Simulation summary

Formula, Symmetry, Case, Functional, Remark, Result, observed
SnCdBa, No. 186, -, DFT-PBEsol, doubtful, c 8.372 Å, -
HgCd₃S₂Se₂, No. 160, +1% biaxial strain in the (10-10) plane, DFT (r2SCAN), -, c 42.10 Å; density ρ 5.740 g/cc; nearest-neighbor distance averaged over all atoms 2.595 Å; smallest first-neighbour distance of cadmium 2.553 Å; longest Cd–neighbour distance in the first coordination sphere 2.671 Å; ε_⊥ (normal to the (101̄0) plane) -1.118 %, -
TlAsF₆, No. 148, +1.5% biaxial strain in the (11-20) plane, DFT (r2SCAN), -, c 7.638 Å; density ρ 5.278 g/cc; nearest-neighbor distance averaged over all atoms 1.894 Å; smallest first-neighbour distance of arsenic 1.741 Å; longest As–neighbour distance in the first coordination sphere 1.744 Å; ε_⊥ (normal to the (112̄0) plane) -0.961 %, unstrained TlAsF6 (R-3): c = 7.59 Å (powder XRD)
Zn₇CaO₈, No. 156, +1.5% biaxial strain in the (10-10) plane, DFT (r2SCAN), -, c 5.329 Å; density ρ 5.183 g/cc; nearest-neighbor distance averaged over all atoms 1.985 Å; smallest first-neighbour distance of zinc 1.947 Å; longest Zn–neighbour distance in the first coordination sphere 2.017 Å; ε_⊥ (normal to the (101̄0) plane) -1.814 %, -
tetragonal Cu₃AsS₄, -, +2% uniaxial strain along [100], DFT (r2SCAN), -, c 10.40 Å; density ρ 4.489 g/cc; nearest-neighbor distance averaged over all atoms 2.271 Å; smallest first-neighbour distance of copper 2.272 Å; longest Cu–neighbour distance in the first coordination sphere 2.306 Å; average strain perpendicular to the loading direction -0.747 %, "unstrained Cu3AsS4 (I-42m): c = 10.44 Å; unstrained Cu3AsS4 (luzonite, I-42m): density = 4.4 g/cm³ (specific gravity of mineral)"
Ni2GaAl, P4/mmm, -, DFT (r2SCAN), doubtful: two programs disagree under PBEsol, c 5.659 Å, -
Na2LaO6I, R-3, -2% biaxial strain in the (11-20) plane, DFT (r2SCAN), -, c 13.82 Å; density ρ 5.025 g/cc; nearest-neighbor distance averaged over all atoms 2.009 Å; smallest first-neighbour distance of lanthanum 2.348 Å; longest La–neighbour distance in the first coordination sphere 2.394 Å; ε_⊥ (normal to the (112̄0) plane) 1.452 %, -
PtN2O2, R-3m, +3% biaxial strain in the (0001) plane, HSE06+D3, doubtful: two programs disagree under rev-vdW-DF2, c 23.97 Å, -
MgCdPd3Si, R3m, -1.6% uniaxial strain along [1-100], DFT (r2SCAN), -, c 11.28 Å; density ρ 8.340 g/cc; nearest-neighbor distance averaged over all atoms 2.564 Å; smallest first-neighbour distance of silicon 2.443 Å; longest Si–neighbour distance in the first coordination sphere 2.454 Å; average strain perpendicular to the loading direction 0.492 %, -
BeC2, P42/mnm, -, r²SCAN+rVV10, doubtful: two programs disagree under rev-vdW-DF2, c 5.135 Å, -
W₂SO₅, No. 99, +1% biaxial strain in the (110) plane, hybrid DFT (HSE06), doubtful: two programs disagree under PBEsol, c 5.805 Å; smallest first-neighbour distance of tungsten 1.681 Å, -
AuMnHf₂, No. 123, -, DFT (r2SCAN), doubtful, c 6.749 Å, -
Cd2STe, P-4m2, +2.4% uniaxial strain along [100], DFT (r2SCAN), -, c 6.062 Å; density ρ 5.277 g/cc; nearest-neighbor distance averaged over all atoms 2.650 Å; smallest first-neighbour distance of tellurium 2.805 Å; longest Te–neighbour distance in the first coordination sphere 2.810 Å; average strain perpendicular to the loading direction -0.881 %, -
Ga₂CuAsS₂, No. 119, +1% uniaxial strain along [100], hybrid DFT (HSE06), -, c 16.27 Å; density ρ 4.647 g/cc; nearest-neighbor distance averaged over all atoms 2.351 Å; smallest first-neighbour distance of sulfur 2.334 Å; longest S–neighbour distance in the first coordination sphere 2.348 Å; average strain perpendicular to the loading direction -0.270 %, -
rhombohedral KIO₃, -, -, hybrid DFT (HSE06), doubtful: two programs disagree under PBEsol, c 8.084 Å, -
ordered ZnSe₀.₈Te₀.₂, No. 119, +1% biaxial strain in the (100) plane, hybrid DFT (HSE06), -, c 29.17 Å; density ρ 5.201 g/cc; nearest-neighbor distance averaged over all atoms 2.502 Å; smallest first-neighbour distance of tellurium 2.623 Å; longest Te–neighbour distance in the first coordination sphere 2.630 Å; ε_⊥ (normal to the (100) plane) -0.684 %, -
Ga₂S₂Te, No. 109, +3% uniaxial strain along [100], DFT (r2SCAN), -, c 10.16 Å; density ρ 4.141 g/cc; nearest-neighbor distance averaged over all atoms 2.354 Å; smallest first-neighbour distance of tellurium 2.561 Å; longest Te–neighbour distance in the first coordination sphere 2.585 Å; average strain perpendicular to the loading direction -0.535 %, -
Bi₂GeSb₂Te₇, No. 164, -, r²SCAN+rVV10, doubtful: two programs disagree under rVV10, c 24.27 Å, -
ZrP₂O₆F₂, No. 164, -, r²SCAN+D3(BJ), doubtful, c 5.809 Å, -
Sn₂PtFeNb₂, No. 122, +3% biaxial strain in the (100) plane, hybrid DFT (HSE06), -, c 12.42 Å; density ρ 9.680 g/cc; nearest-neighbor distance averaged over all atoms 2.619 Å; smallest first-neighbour distance of tin 2.623 Å; longest Sn–neighbour distance in the first coordination sphere 3.338 Å; ε_⊥ (normal to the (100) plane) -2.285 %, -
rhombohedral V₂O₃, -, -3.6% biaxial strain in the (10-10) plane, DFT (r2SCAN), -, c 13.51 Å; density ρ 5.127 g/cc; nearest-neighbor distance averaged over all atoms 1.929 Å; smallest first-neighbour distance of vanadium 1.922 Å; longest V–neighbour distance in the first coordination sphere 2.065 Å; ε_⊥ (normal to the (101̄0) plane) 4.436 %, "unstrained V2O3 (R-3c): density = 4.87 g/cm³ (293 K); unstrained V2O3 (corundum, R-3c): c = 14.002 Å (298 K)"
ordered In₀.₇₅Al₀.₂₅P, No. 121, -0.8% biaxial strain in the (100) plane, DFT (r2SCAN), -, c 11.48 Å; density ρ 4.265 g/cc; nearest-neighbor distance averaged over all atoms 2.439 Å; smallest first-neighbour distance of indium 2.541 Å; longest In–neighbour distance in the first coordination sphere 2.559 Å; ε_⊥ (normal to the (100) plane) 0.841 %, -
RbCl₂F, No. 123, -0.5% uniaxial strain along [100], hybrid DFT (HSE06), -, c 7.010 Å; density ρ 2.616 g/cc; nearest-neighbor distance averaged over all atoms 2.341 Å; smallest first-neighbour distance of chlorine 2.028 Å; longest Cl–neighbour distance in the first coordination sphere 2.028 Å; average strain perpendicular to the loading direction 0.109 %, -
Sb₄AlNAs₄, No. 82, -1% uniaxial strain along [110], DFT (r2SCAN), -, c 7.295 Å; density ρ 5.536 g/cc; nearest-neighbor distance averaged over all atoms 2.347 Å; smallest first-neighbour distance of arsenic 2.448 Å; longest As–neighbour distance in the first coordination sphere 2.687 Å; average strain perpendicular to the loading direction 0.274 %, -
1T-PtS₂, -, -1.5% biaxial strain in the (10-10) plane, HSE06+D3, -, c 5.095 Å; density ρ 7.890 g/cc; nearest-neighbor distance averaged over all atoms 2.363 Å; smallest first-neighbour distance of sulfur 2.363 Å; longest S–neighbour distance in the first coordination sphere 2.372 Å, "unstrained PtS2 (Cd(OH)2 type, P-3m1): a = 3.543, c = 5.039 Å (293 K, X-ray powder diffraction); unstrained PtS2 (P-3m1): density = 7.85 g/cm³ (300 K)"
NaSbSe₂, No. 166, +0.75% biaxial strain in the (11-20) plane, hybrid DFT (HSE06), -, c 21.32 Å; density ρ 4.816 g/cc; nearest-neighbor distance averaged over all atoms 2.923 Å; smallest first-neighbour distance of sodium 3.049 Å; longest Na–neighbour distance in the first coordination sphere 3.073 Å; ε_⊥ (normal to the (112̄0) plane) -0.400 %, "unstrained NaSbSe2 (β, NaCl type, high-temperature modification, Fm-3m): density = 4.68 g/cm³ (directly measured, not X-ray density)"
AlMg₂NaS₄, No. 121, -1.2% biaxial strain in the (100) plane, DFT (r2SCAN), -, c 10.03 Å; density ρ 2.100 g/cc; nearest-neighbor distance averaged over all atoms 2.357 Å; smallest first-neighbour distance of magnesium 2.455 Å; longest Mg–neighbour distance in the first coordination sphere 2.464 Å; ε_⊥ (normal to the (100) plane) 1.261 %, -
SnHgCu₂S₄, No. 121, -0.8% uniaxial strain along [100], DFT (r2SCAN), -, c 10.96 Å; density ρ 5.601 g/cc; nearest-neighbor distance averaged over all atoms 2.356 Å; smallest first-neighbour distance of sulfur 2.306 Å; longest S–neighbour distance in the first coordination sphere 2.568 Å; average strain perpendicular to the loading direction 0.328 %, "unstrained SnHgCu2S4 (I-42m): a = 5.582, c = 10.893 Å (powder XRD); unstrained SnHgCu2S4 (tetragonal, I-42m): density = 5.66 g/cm³ (X-ray density)"
CsBe4P3, P4/mmm, +1% uniaxial strain along [100], DFT (r2SCAN), -, c 10.08 Å; density ρ 3.155 g/cc; nearest-neighbor distance averaged over all atoms 2.366 Å; smallest first-neighbour distance of beryllium 2.161 Å; longest Be–neighbour distance in the first coordination sphere 2.802 Å; average strain perpendicular to the loading direction -0.131 %, -
W2B, I4/mcm, +4.5% uniaxial strain along [100], DFT (r2SCAN), -, c 4.687 Å; density ρ 16.76 g/cc; nearest-neighbor distance averaged over all atoms 2.373 Å; smallest first-neighbour distance of tungsten 2.387 Å; longest W–neighbour distance in the first coordination sphere 3.075 Å; average strain perpendicular to the loading direction -1.234 %, "unstrained W2B (I4/mcm): a = 5.568, c = 4.744 Å (powder, X-ray diffraction); unstrained W2B (tetragonal, I4/mcm): density = 17.09 g/cm³ (theoretical density)"
WInAlO₆, No. 149, +2% biaxial strain in the (10-10) plane, DFT (r2SCAN), -, c 4.451 Å; density ρ 7.229 g/cc; nearest-neighbor distance averaged over all atoms 1.954 Å; smallest first-neighbour distance of oxygen 1.916 Å; longest O–neighbour distance in the first coordination sphere 2.175 Å; ε_⊥ (normal to the (101̄0) plane) -1.501 %, -
wurtzite GaP, P63mc, +1.5% biaxial strain in the (10-10) plane, DFT (r2SCAN), -, c 6.431 Å; density ρ 4.037 g/cc; nearest-neighbor distance averaged over all atoms 2.363 Å; smallest first-neighbour distance of gallium 2.363 Å; longest Ga–neighbour distance in the first coordination sphere 2.397 Å; ε_⊥ (normal to the (101̄0) plane) -0.739 %, "GaP (P63mc): a = 3.842, c = 6.335 Å (nanostructure, synchrotron X-ray diffraction); unstrained GaP (F-43m): density = 4.13 g/cm³ (theoretical density)"